compound  space group  system  method  remark  result  measured
ZrHf2SiO8  Cmmm  -  DFT (r2SCAN)  -  m_h* (harmonic average over directions) 2.248 m₀  -
CoBiS3  P4mm  -  MACE-MPA-0 (machine-learned potential)  doubtful: it includes the strain energy of another functional's geometry  formation energy from the elements -0.13 eV per atom  -
LiHTe  Pmc21  -  DFT (PBE)  -  atomic volume 23.7 Å3/atom  -
chalcopyrite SnZnAs2  -  -  HSEsol  -  calculated smallest valence-to-conduction band gap at the same k-point 0.616 eV  band gap = 0.65 eV
AlTaO4  C2/m  -2.25% uniaxial strain along [010]  DFT (r2SCAN)  -  m_h* (harmonic average over directions) 2.623 m₀; strain energy 6.163 meV/atom; uniaxial tensile stress (negative in compression) -7.254 GPa  -
Si3Ge3N8  R3  +1.5% uniaxial strain along [0001]  DFT (PBEsol)  -  average lateral strain -0.308 %  -
WC-type TaN  -  +2.4% (0001) biaxial strain, out-of-plane dimension fixed  MACE-MPA-0 (machine-learned potential)  without LO-TO splitting  highest phonon wavenumber at q = 0 (without LO–TO splitting) 388 cm-1  -
ordered NbSe0.5S0.5  P-6m2  at the lattice parameters of V2SeS  DFT (PBEsol)  -  DOS within ~0.2 eV of E_F 0.557 states/eV per atom; mean carrier speed at the Fermi energy 5.468 10⁵ m/s  -
InTe  P63/mmc  +1.5% axial strain in the [11-20] direction  r²SCAN+rVV10  -  lowest zone-center optical phonon frequency (negative if imaginary) 15.31 cm-1  -
ZnEuS2  Pnma  -  PBE+U  -  magnetic moment 1.75 μB per atom  -
ordered Hf0.5Ti0.5O2  I-4m2  -  GW (G₀W₀@PBE)  -  calculated smallest valence-to-conduction band gap at the same k-point 4.386 eV  -
LiPtSi  F-43m  -  DFT (PBEsol)  -  atomic volume 15.2 Å3/atom  -
GeTiO4  F-43m  (001)-plane biaxial strain: -4.5%  DFT (PBE)  without LO-TO splitting  highest phonon wavenumber at q = 0 (without LO–TO splitting) 1025 cm-1  -
SiO2  Pna21  -  non-SCC DFTB (tight binding)  -  atomic volume 13.9 Å3/atom  SiO2 (P3221): volume = 13.03 Å³/atom (diffraction)
ordered Ge0.625Si0.375  P3m1  +3.6% axial strain in the [1-100] direction  Tersoff (force field)  -  atomic volume 22.1 Å3/atom  -
CuSn2CdO4  Pmm2  at 6 GPa  r²SCAN+rVV10  -  calculated band-gap energy 0.00 eV  -
SnWTe4  P3m1  -  rVV10  -  a-axis lattice constant 3.891 Å; cell parameter along the c axis 13.90 Å; mass density 7.409 g/cm³; mean nearest-neighbour distance 2.914 Å  -
Na5Sb5P6H2  Cm  -  DFT (PBE)  -  formation energy from the elements -0.07 eV per atom  -
Sn2Ge5S7  C2/m  -  DFT (PBEsol)  -  formation energy from the elements -0.33 eV per atom  -
Co2Ag3Cu  P2/m  -  DFT (PBEsol)  -  atomic volume 13.9 Å3/atom  -
BiLiF4  R-3m  -  PET-MAD-S 1.6+D3(BJ) (machine-learned potential)  -  VRH shear modulus G 19.57 GPa; Young's modulus (Voigt–Reuss–Hill average) 52.17 GPa; C11 114.0 GPa; C12 68.27 GPa; C13 32.77 GPa; C33 46.37 GPa  -
SnGeSi10  Cm  -  DFT (PBEsol)  doubtful: the gap is so narrow that the bands may be inverted  conduction-band effective mass 0.27 m₀  -
ordered Ga0.75Al0.25P0.75As0.25  Cm  (001)-plane biaxial strain: +3%  DFT (r2SCAN)  -  calculated smallest valence-to-conduction band gap at the same k-point 1.395 eV  -
FeMn  Pm-3m  -  DFT (PBEsol)  -  mass density 8.636 g/cm³; mean nearest-neighbour distance 2.401 Å; a-axis lattice constant 2.772 Å; average distance from the Mn site to its 8 nearest neighbors 2.401 Å  -